Computed values

Within DFT (r2SCAN), Cu2 Pt1 Sc3 [P-3m1] is found to have a bulk elastic modulus of 113 GPa.

CsCuRhCl6 [C2] was studied in r2SCAN+rVV10, where its magnetic moment at the Cu site equals 0.58 μB and its magnetic moment at the Rh site equals 0.03 μB.

Co2 Hf1 Zr1 [Cmcm] was studied in DFT (r2SCAN), where its Hf–Co nearest-neighbor distance equals 2.74 Å and its Zr–Co nearest-neighbor distance equals 2.74 Å.

Within r2SCAN+rVV10, C3H8N4O2S [P21/c] is found to have a volume of 9.8 Å3/atom. Measurements on it find a volume of 10.12 Å³/atom (100 K, diffraction).

TlBa₂Cu₂CmO₇ [Pmm2] was studied in r2SCAN shifted to the HSE06 gap, where its calculated E_onset − E_g equals 0.02 eV, its direct absorption edge (α = 10 μm⁻¹) equals 2.75 eV, its direct absorption coefficient at 589 nm equals 0.00 per μm and its ideal solar cell efficiency for a 0.5 μm thick absorber with direct absorption only equals 16.5 %.

Within DFT (r2SCAN), Tl2Cu(SeO4)2·6H2O [P21/c] is found to have a linear pressure coefficient of E_g of -86.7 meV/GPa, a calculated hydrostatic deformation potential of the gap (dE_g/dlnV) of 2.19 eV, a calculated direct-gap volume deformation potential a_V of 1.90 eV and a bulk modulus of 25.2 GPa.

Au1 Ga1 N2 Ti4 [P-6m2] was studied in DFT (r2SCAN), where its absorptive part of the interband relative permittivity at 0.5 eV equals 52, its absorptive part of the interband relative permittivity at 0.75 eV equals 63, its absorptive part of the interband relative permittivity at 1 eV equals 41, its absorptive part of the interband relative permittivity at 1.25 eV equals 37, its absorptive part of the interband relative permittivity at 1.5 eV equals 30 and its absorptive part of the interband relative permittivity at 2 eV equals 20.

Within r2SCAN shifted to the HSE06 gap, Bi1 F7 Ge1 [P2₁] is found to have a direct absorption edge (α = 1 μm⁻¹) of 6.56 eV, a calculated E_onset − E_g of 0.33 eV, a direct absorption edge (α = 10 μm⁻¹) of 7.01 eV, a direct absorption coefficient at 589 nm of 0.00 per μm and an ideal solar cell efficiency for a 0.5 μm thick absorber with direct absorption only of 0.0 %.

Within DFT (r2SCAN), CdSO₄·H₂O [P2₁/c] is found to have an effective mass of electrons of 0.53 m_0.

F6 Sr2 Zn1 [P2₁/c] was studied in DFT (r2SCAN), where its linear pressure coefficient of E_g equals 63.2 meV/GPa, its calculated hydrostatic deformation potential of the gap (dE_g/dlnV) equals -2.47 eV, its calculated direct-gap volume deformation potential a_V equals -2.47 eV and its bulk modulus equals 39.1 GPa.

half-Heusler MgCuBi [F-43m] was studied in DFT (r2SCAN) (remark: metallic, and in good metals electrons carry most of the heat), where its electronic thermal conductivity from the Wiedemann–Franz law at room temperature equals 41 W/m-K, its bulk/shear modulus ratio equals 1.89, its longitudinal wave velocity equals 3.79 km s⁻¹, its sound velocity v_T (shear mode) equals 2.11 km s⁻¹, its average acoustic velocity equals 2.35 km s⁻¹, its Debye temperature (Θ_D) equals 252 K and its lower limit of lattice thermal conductivity equals 0.58 W/m-K.

Within DFT (r2SCAN), Au2 In2 Sn1 [Cmcm] is found to have an absorptive part of the interband relative permittivity at 0.5 eV of 75, an absorptive part of the interband relative permittivity at 0.75 eV of 60, an absorptive part of the interband relative permittivity at 1 eV of 42, an absorptive part of the interband relative permittivity at 1.25 eV of 31, an absorptive part of the interband relative permittivity at 1.5 eV of 26 and an absorptive part of the interband relative permittivity at 2 eV of 27.

Ag1 Ni1 O6 Pd2 [C2/m] was studied in r2SCAN+U, where its d(log moment)/d(log volume) equals -0.16 and its bulk modulus equals 64.9 GPa.

Within DFT (r2SCAN), As1 Pd6 Sn1 [P4/mmm] is found to have a density of electronic states at ε_F of 0.46 per eV per atom.

Fe2 Ir1 Pd1 [P4/mmm] was studied in DFT (r2SCAN), where its bulk elastic modulus equals 206 GPa.

Within r2SCAN+rVV10, At2 Br1 Zr1 [Cmcm] is found to have a ρλ along the worst axis of 295 ×10⁻¹⁶ Ω m².